Crystal & Symmetry & Case & Theory & Result & expt. \\
\hline
SrPbSn$_2$O$_6$ & Pmm2, orthorhombic & - & MACE-MPA-0 (machine-learned potential) & G$_H$ 71.66 GPa; Hill-averaged Young's modulus 179.1 GPa; polycrystalline Poisson's ratio ν (Hill average) 0.249; longitudinal wave velocity of the polycrystalline aggregate 5.388 km/s; v$_t$ (polycrystal) 3.113 km/s; elastic Debye temperature θ$_D$ 425.8 K & - \\
InSb & - & on the lattice of GaSb & MACE-MPA-0 (machine-learned potential) & G$_H$ 9.91 GPa; Hill-averaged Young's modulus 28.70 GPa; C$_{11}$ 94.97 GPa; C$_{12}$ 88.75 GPa; C$_{44}$ 20.42 GPa; polycrystalline Poisson's ratio ν (Hill average) 0.447 & unstrained InSb (F-43m): shear modulus = 22.1 GPa (isotropic average of measured elastic constants); unstrained InSb (ZnS type, F-43m): C11 = 67.2 GPa (single crystal, adiabatic); unstrained InSb (cubic, F-43m): C44 = 30.2 GPa (single crystal, 298 K); unstrained InSb (sphalerite, F-43m): Poisson's ratio = 0.27; unstrained InSb (zincblende, F-43m): Young's modulus = 61.9 GPa (isotropic polycrystal average), C12 = 36.7 GPa (298 K) \\
Ag$_2$CeAs$_2$ & P$\bar{3}$m1, trigonal & - & PET-OMat-S (machine-learned potential) & G$_H$ 31.68 GPa; Hill-averaged Young's modulus 83.34 GPa; C$_{11}$ 133.7 GPa; C$_{12}$ 47.36 GPa; C$_{13}$ 51.10 GPa; C$_{33}$ 111.9 GPa & - \\
CsRu$_2$O$_6$ & Fd$\bar{3}$m, cubic & - & MACE-MPA-0 (machine-learned potential) & G$_H$ 52.71 GPa; Hill-averaged Young's modulus 135.4 GPa; C$_{11}$ 160.5 GPa; C$_{12}$ 77.10 GPa; C$_{44}$ 61.63 GPa; polycrystalline Poisson's ratio ν (Hill average) 0.285 & - \\
ordered GaTe$_{0.5}$Se$_{0.5}$ & R3m, rhombohedral & - & PET-OMat-S+D3(BJ) (machine-learned potential) & G$_H$ 16.76 GPa; Hill-averaged Young's modulus 42.16 GPa; C$_{11}$ 78.12 GPa; C$_{12}$ 21.72 GPa; C$_{13}$ 11.50 GPa; C$_{33}$ 36.44 GPa & - \\
NiAl$_5$ & R$\bar{3}$c, rhombohedral & - & EAM (force field) & G$_H$ 40.36 GPa; Hill-averaged Young's modulus 107.1 GPa; C$_{11}$ 148.2 GPa; C$_{12}$ 80.94 GPa; C$_{13}$ 69.16 GPa; C$_{33}$ 197.7 GPa & - \\
dhcp Au & - & - & PET-OMat-S (machine-learned potential) & G$_H$ 9.88 GPa; Hill-averaged Young's modulus 28.92 GPa; C$_{11}$ 148.9 GPa; C$_{12}$ 132.3 GPa; C$_{13}$ 120.8 GPa; C$_{33}$ 146.5 GPa & Au (Fm-3m): shear modulus = 27 GPa; Au (fcc, Fm-3m): Young's modulus = 78.5 GPa \\
SnHf2SiO8 & Cmm2 & - & SevenNet-0+D3(BJ) (machine-learned potential) & G$_H$ 103.3 GPa; Hill-averaged Young's modulus 268.7 GPa; polycrystalline Poisson's ratio ν (Hill average) 0.300; longitudinal wave velocity of the polycrystalline aggregate 6.831 km/s; v$_t$ (polycrystal) 3.650 km/s; elastic Debye temperature θ$_D$ 541.4 K & - \\
Mg$_3$SiGe$_2$N$_6$ & P31c, trigonal & - & PET-OMat-S (machine-learned potential) & G$_H$ 77.06 GPa; Hill-averaged Young's modulus 193.7 GPa; maximum zone-centre vibrational frequency of the computational cell 991.2 1/cm; energy relative to the P31m ordering with 67% unlike pairs 2.792 meV per atom & - \\
Ge & P4$_3$2$_1$2, tetragonal & - & Tersoff (force field) & G$_H$ 22.03 GPa; Hill-averaged Young's modulus 54.14 GPa; structural energy difference relative to the P63/mmc form 484.7 meV per atom; polycrystalline Poisson's ratio ν (Hill average) 0.229; hardness (Vickers, empirical estimate) 3.327 GPa; longitudinal wave velocity of the polycrystalline aggregate 3.364 km/s & Ge (Fd-3m): shear modulus = 54.5 GPa (isotropic aggregate from single-crystal elastic constants), Young's modulus = 131.1 GPa (298 K), microindentation hardness = 7.644 GPa, longitudinal speed of sound = 5.32 km/s; Ge (cubic, Fd-3m): Poisson's ratio = 0.278 \\
Sc5Y2N7 & C2/m & - & MACE-MPA-0 (machine-learned potential) & G$_H$ 145.1 GPa; Hill-averaged Young's modulus 344.4 GPa; polycrystalline Poisson's ratio ν (Hill average) 0.187; longitudinal wave velocity of the polycrystalline aggregate 8.916 km/s; v$_t$ (polycrystal) 5.533 km/s; elastic Debye temperature θ$_D$ 781.8 K & - \\
SnTi$_2$O$_6$ & C222, orthorhombic & - & rigid-ion Morse (force field) & G$_H$ 12.92 GPa; Hill-averaged Young's modulus 36.86 GPa & - \\
InN & F$\bar{4}$3m, cubic & - & PET-OMAD-S (machine-learned potential) & G$_H$ 51.67 GPa; Hill-averaged Young's modulus 136.9 GPa; ΔE relative to the WZ phase 8.17 meV per atom; polycrystalline Poisson's ratio ν (Hill average) 0.325; hardness (Vickers, empirical estimate) 7.803 GPa; longitudinal wave velocity of the polycrystalline aggregate 5.383 km/s & InN (wurtzite, P63mc): Knoop hardness = 1140 kgf/mm² \\
ordered Ta$_{0.25}$Nb$_{0.75}$O$_2$ & Cmmm, orthorhombic & - & SevenNet-0 (machine-learned potential) & G$_H$ 64.83 GPa; Hill-averaged Young's modulus 176.9 GPa & - \\
ordered Si$_{0.5}$Ge$_{0.5}$ & P6$_3$/mmc, hexagonal & - & PET-OMat-S (machine-learned potential) & G$_H$ 14.36 GPa; Hill-averaged Young's modulus 39.83 GPa; structural energy difference relative to the Cm form 372.5 meV per atom & - \\
CsRbSnBr$_6$ & F$\bar{4}$3m, cubic & - & PET-OMat-S (machine-learned potential) & G$_H$ 3.77 GPa; Hill-averaged Young's modulus 9.72 GPa; C$_{11}$ 11.41 GPa; C$_{12}$ 5.80 GPa; C$_{44}$ 4.60 GPa; polycrystalline Poisson's ratio ν (Hill average) 0.289 & - \\
In$_2$Ga$_3$AlN$_6$ & P3m1, trigonal & - & GFN1-xTB (tight binding) & G$_H$ 41.32 GPa; Hill-averaged Young's modulus 107.5 GPa; C$_{11}$ 146.0 GPa; C$_{12}$ 61.01 GPa; C$_{13}$ 55.11 GPa; C$_{33}$ 176.5 GPa & - \\
V$_2$Se$_8$I & I422, tetragonal & - & PET-MAD-S 1.6 (machine-learned potential) & G$_H$ 8.15 GPa; Hill-averaged Young's modulus 21.63 GPa; C$_{11}$ 27.39 GPa; C$_{12}$ 12.56 GPa; C$_{13}$ 5.67 GPa; C$_{33}$ 106.9 GPa & - \\
Ag$_2$CuSn & P$\bar{6}$m2, hexagonal & - & PET-MAD-S 1.6 (machine-learned potential) & G$_H$ 15.70 GPa; Hill-averaged Young's modulus 44.33 GPa; C$_{11}$ 108.0 GPa; C$_{12}$ 79.25 GPa; C$_{13}$ 63.51 GPa; C$_{33}$ 124.4 GPa & - \\
Rh & - & - & GFN1-xTB (tight binding) & G$_H$ 83.96 GPa; Hill-averaged Young's modulus 219.9 GPa; C$_{11}$ 296.6 GPa; C$_{12}$ 140.0 GPa; C$_{44}$ 87.93 GPa; polycrystalline Poisson's ratio ν (Hill average) 0.309 & shear modulus = 153 GPa, Young's modulus = 379 GPa (fcc), C11 = 413 GPa (single crystal), C12 = 194 GPa (fcc, 300 K), C44 = 184 GPa (fcc, 300 K), Poisson's ratio = 0.26 (fcc, 298 K, annealed) \\
LuAl3O6 & R3 & - & DFT (PBE) & G$_H$ 100.3 GPa; Hill-averaged Young's modulus 255.4 GPa; C$_{11}$ 366.6 GPa; C$_{12}$ 158.1 GPa; C$_{13}$ 91.35 GPa; C$_{33}$ 299.7 GPa & - \\
Ru$_3$Sn$_2$ & R$\bar{3}$m, rhombohedral & - & PET-OMat-S (machine-learned potential) & G$_H$ 24.99 GPa; Hill-averaged Young's modulus 71.06 GPa; C$_{11}$ 200.0 GPa; C$_{12}$ 177.6 GPa; C$_{13}$ 83.46 GPa; C$_{33}$ 275.8 GPa & - \\
YInN$_2$ & R$\bar{3}$m, rhombohedral & - & MACE-MPA-0 (machine-learned potential) & G$_H$ 71.46 GPa; Hill-averaged Young's modulus 183.0 GPa; C$_{11}$ 271.0 GPa; C$_{12}$ 99.22 GPa; C$_{13}$ 70.69 GPa; C$_{33}$ 235.2 GPa & - \\
WC-type NbN & - & - & PET-OMAD-S (machine-learned potential) & G$_H$ 187.7 GPa; Hill-averaged Young's modulus 464.8 GPa; C$_{11}$ 513.1 GPa; C$_{12}$ 174.2 GPa; C$_{13}$ 156.0 GPa; C$_{33}$ 682.2 GPa & NbN (hexagonal epsilon-NbN, P63/mmc): shear modulus = 200.5 GPa (ceramic, 300 K, ultrasonic interferometry); NbN (ε, hexagonal, P63/mmc): Young's modulus = 480 GPa \\